Calculated properties

With MACE-MPA-0 (machine-learned potential), we obtain for Al5 Zn2 (C2/m, #12) (+1.5% biaxial strain in the (001) plane) a strain energy of 1.829 meV atom⁻¹ and a ⟨σ_∥⟩ (tension positive) of 1.174 GPa. Calculations on Ca1 Cd1 Zn10 (P6/mmm, #191) with MACE-MPA-0 (machine-learned potential) yield an enthalpy of formation of -0.07 eV/atom. With PBE0, we obtain for indium nitride (InN) (+1% biaxial strain in the (0001) plane) (remark: doubtful: it includes the strain energy of another functional's geometry) a strain energy of 1.380 meV atom⁻¹. With MACE-MPA-0+D3(BJ) (machine-learned potential), we obtain for As2 In5 P1 Sb2 (Imm2, #44) a G_H of 18.38 GPa, a Hill Young's modulus E_H of 49.24 GPa, a Hill-averaged Poisson ratio of 0.339, an empirically predicted hardness H_V of 2.776 GPa, a polycrystalline longitudinal sound velocity of 3.713 km/s and a transverse sound velocity v_t of the polycrystalline aggregate of 1.831 km/s. With PBEsol, we obtain for Ag1 Al3 Sn1 (Cm, #8) an enthalpy of formation of 0.06 eV/atom. With MACE-MPA-0 (machine-learned potential), we obtain for Ge1 Si1 (P6₃/mmc, #194) a G_H of 21.51 GPa, a Hill Young's modulus E_H of 59.00 GPa and a total energy with respect to the Imm2 structure of 337.5 meV atom⁻¹. With PET-MAD-S 1.6 (machine-learned potential), we obtain for a two-dimensional structure of Se4 Ti1 Zr1 (-0.5% biaxial strain in its plane) a strain energy of 0.536 meV atom⁻¹ and an average in-plane stress (tensile positive) of -0.439 N/m. With rev-vdW-DF2, we obtain for trigonal Te (P3221) (-1.6% biaxial strain in the (0001) plane) a volume of 32.8 Å^3/atom. In the lab, unstrained Te (P3121) shows a volume of 33.94 Å³/atom (diffraction). With PBEsol, we obtain for Ag3 Ir1 (Pmm2, #25) a volume of 15.9 Å^3/atom. With PET-OMat-S (machine-learned potential), we obtain for a two-dimensional structure of Hf1 Se4 Zr1 (+0.8% biaxial strain in its plane) a strain energy of 1.245 meV atom⁻¹ and an average in-plane stress (tensile positive) of 0.594 N/m. Calculations on Co1 Cu3 N1 (R3m, #160) with PET-OMat-S (machine-learned potential) yield a volume of 11.6 Å^3/atom. With MACE-MPA-0 (machine-learned potential), we obtain for SnSi2O6 (C222) (-1.5% biaxial strain in the (100) plane) a volume of 16.2 Å^3/atom. Calculations on Nb1 P2 Ta1 (Imm2, #44) (-1% biaxial strain in the (010) plane) with PET-OMat-S (machine-learned potential) (remark: without LO-TO splitting) yield a highest Γ-point phonon frequency of 388 1/cm. With vdW-DF-C09, we obtain for Li2 Nb2 O7 Sr1 (I4/mmm, #139) (+3% biaxial strain in the (001) plane) a reciprocal of the direction-averaged inverse hole effective mass of 1.775 m0. Calculations on Th1 Zn2 (P6/mmm, #191) (on the lattice of ThNi2) with PBEsol yield a density of states within about 0.2 eV of the Fermi energy of 0.955 states/eV per atom. With LDA, we obtain for ruthenium diselenide (RuSe₂) (Pnnm, #58) a lowest optical phonon frequency at Γ (imaginary shown as negative) of 128.5 1/cm. With rev-vdW-DF2, we obtain for hexagonal boron nitride (-2.25% biaxial strain in the (0001) plane, other dimensions held) (remark: doubtful) a reciprocal of the direction-averaged inverse hole effective mass of 0.904 m0. Calculations on bismuth-V with LDA yield a volume of 29.7 Å^3/atom. Experimentally, Bi (R-3m) has a volume of 35.38 Å³/atom (diffraction). With rSCAN, we obtain for orthorhombic chromium vanadate (remark: doubtful: it includes the strain energy of another functional's geometry) an enthalpy of formation of -2.49 eV/atom. Calculations on a two-dimensional structure of Bi1 In1 Te3 with LDA yield a lowest optical phonon frequency at Γ (imaginary shown as negative) of 26.13 1/cm. Calculations on Bi1 Co1 Cu1 Sn1 (P3m1, #156) with vdW-DF-C09 yield a volume of 18.5 Å^3/atom. With PBE, we obtain for aluminum arsenide (AlAs) (+1.5% biaxial strain in the (001) plane) a density of 3.539 g/cm^3, a mean NN distance of 2.495 Å, a min. As–1NN distance of 2.495 Å, a longest As bond length in the first coordination shell of 2.495 Å and an out-of-plane strain ε_⊥ for the (001) orientation of -1.437 %. In the lab, unstrained AlAs (F-43m) shows a density of 3.7 g/cm³. Calculations on Cr1 Mo1 O6 (Pmm2, #25) (on the lattice of WMoO6) with PBE (remark: doubtful) yield a density of states within about 0.2 eV of the Fermi energy of 0.208 states/eV per atom. With PBEsol, we obtain for L10 NiCo (P4/mmm) (remark: without LO-TO splitting) a highest Γ-point phonon frequency of 279 1/cm.